Calculated properties

LaNiO2 [P4/mmm] by HSEsol -> N(E) within ~0.2 eV of E$_{F}$ 0.074 states/eV per atom, spin polarisation in the vicinity of the Fermi level 75.18 %, maximum site-projected spin moment 0.987 μB
hexagonal Ta$_{4}$Pt$_{3}$ [P6/mmm, #191] by PBEsol -> heat of formation -0.49 eV atom⁻¹
trigonal CdZn$_{5}$Se$_{4}$Te$_{2}$ [P31m, #157], (0001)-plane biaxial strain: +0.8% by PBEsol0 -> theoretical E$_{gap}$ 2.31 eV
orthorhombic Lu$_{2}$Cu$_{2}$SrPbSe$_{6}$ [Amm2, #38] by PBEsol -> G$_{VRH}$ 16.24 GPa, Hill-averaged Young's modulus 44.44 GPa, Voigt-Reuss-Hill Poisson ratio ν$_{VRH}$ 0.368, longitudinal sound velocity v$_{l}$ (polycrystalline) 3.204 km/s, aggregate shear-wave velocity V$_{S}$ 1.462 km/s
Sr3RuFe2O9 [P4/mmm] by HSE06 -> magnetic moment 0.76 μB/atom
NbW3Se8 [Imm2] by r2SCAN+D3(BJ) -> atomic volume 20.8 Å³ per atom
Al7N2P5 [I-4m2], on the lattice of Ga7N2P5 by PBEsol -> electron band mass 0.23 m_0
TaWMo2Co12 [P-6m2] by PBEsol -> atomic volume 11.2 Å³ per atom
hexagonal Ti$_{6}$HfAl [P-6m2, #187] by PET-OMAD-S (machine-learned potential) -> atomic volume 17.1 Å³ per atom
trigonal TiTa$_{3}$Si$_{2}$C$_{6}$ [P3m1, #156] by MS-PBEl -> N(E) within ~0.4 eV of E$_{F}$ 0.248 states/eV per atom
monoclinic C$_{18}$H$_{10}$Cl$_{2}$N$_{2}$O$_{4}$ [P2$_{1}$/c, #14], under 6 GPa by PET-OMAD-S+D3(BJ) (machine-learned potential) -> atomic volume 8.1 Å³ per atom; vs experimental value: C18H10Cl2N2O4 (P21/c) at ambient pressure: volume 10.73 Å³/atom (300 K, diffraction)
LaNiAs2 [P4/nmm], +2% biaxial strain in the (001) plane by PET-MAD-S 1.6 (machine-learned potential) -> atomic volume 20.7 Å³ per atom